[r2SCAN] CdHg3S2Te2 (space group R3m, No. 160), +1% uniaxial strain along [1-100]: cell volume per atom = 30.7 Å³ per atom
[EAM (force field)] Pd5Cu3 (space group C2/m): cell volume per atom = 14.0 Å³ per atom
[HSE06] Cr6O (space group P-31m, No. 162): cell volume per atom = 10.5 Å³ per atom
[GFN1-xTB (tight binding)] TaW7 (space group I4/mmm): cell volume per atom = 16.6 Å³ per atom
[r2SCAN] Cu2HgSnTe4 (space group I-42m, No. 121), +1.2% uniaxial strain along [001]: cell volume per atom = 30.4 Å³ per atom
[r2SCAN] BaAgTeF (space group P4/nmm, No. 129): cell volume per atom = 25.0 Å³ per atom
[r2SCAN] Ag4Mg5Ga (space group P4/mmm, No. 123) (remark: doubtful: it relaxed to a cell whose proportions differ from the given one's by over 8%): cell volume per atom = 18.0 Å³ per atom
[PBEsol] Mn3FeCo2Ni6 (space group Pmm2, No. 25), +2% biaxial strain in the (001) plane: cell volume per atom = 11.1 Å³ per atom
[SevenNet-l3i5 (machine-learned potential)] La3Mg4Y (space group P4/mmm): cell volume per atom = 30.3 Å³ per atom
[r2SCAN] Pb3S2Se (space group C2/c, No. 15): cell volume per atom = 27.6 Å³ per atom
[SOGGA] Ag5SbS4 (space group C2/m, No. 12), -1% uniaxial strain along [100]: cell volume per atom = 18.8 Å³ per atom; vs measured: unstrained Ag5SbS4 (Cmc21): volume 20.87 Å³/atom (diffraction)
[MACE-MPA-0 (machine-learned potential)] Ag4CoAl5 (space group P4/mmm, No. 123): cell volume per atom = 15.5 Å³ per atom
[r2SCAN] Ru2CoNiAl4 (space group P4mm, No. 99): cell volume per atom = 12.5 Å³ per atom
[r²SCAN+rVV10] germanium diselenide (GeSe2) (space group P-3m1, No. 164): cell volume per atom = 23.0 Å³ per atom
[PET-OMat-S (machine-learned potential)] Fe5SbAs3 (space group Imm2, No. 44): cell volume per atom = 14.6 Å³ per atom
[vdW-DF-cx] KHCl2 (space group P21/m): cell volume per atom = 26.2 Å³ per atom
[MACE-MPA-0 (machine-learned potential)] Cu4ZrSnS6 (space group Cm, No. 8): cell volume per atom = 20.4 Å³ per atom
[SevenNet-0 (machine-learned potential)] ordered Mg0.5Hg0.5Te (space group Aem2, No. 39): cell volume per atom = 35.7 Å³ per atom
[PBEsol] OsBi6O12 (space group R-3, No. 148), at 12 GPa: cell volume per atom = 13.6 Å³ per atom
[r²SCAN+D3(BJ)] europium(III) bromide (EuBr3) (space group Cmcm, No. 63): cell volume per atom = 29.7 Å³ per atom
[r2SCAN] Pb5S2SeTe2 (space group I4mm), +3% biaxial strain in the (110) plane: cell volume per atom = 33.0 Å³ per atom
[PBEsol] MnAl3 (space group P4_2/mnm, No. 136), -0.8% biaxial strain in the (001) plane: cell volume per atom = 15.8 Å³ per atom
[r²SCAN+rVV10+SOC] SRO (SrRuO3) (space group P6_3mc, No. 186), at 15 GPa: cell volume per atom = 11.6 Å³ per atom; vs measured: SrRuO3 (Pnma) at ambient pressure: volume 12.08 Å³/atom (diffraction)
[PBEsol] Mg3Cd2HgSe6 (space group P3m1, No. 156), at 4 GPa: cell volume per atom = 25.4 Å³ per atom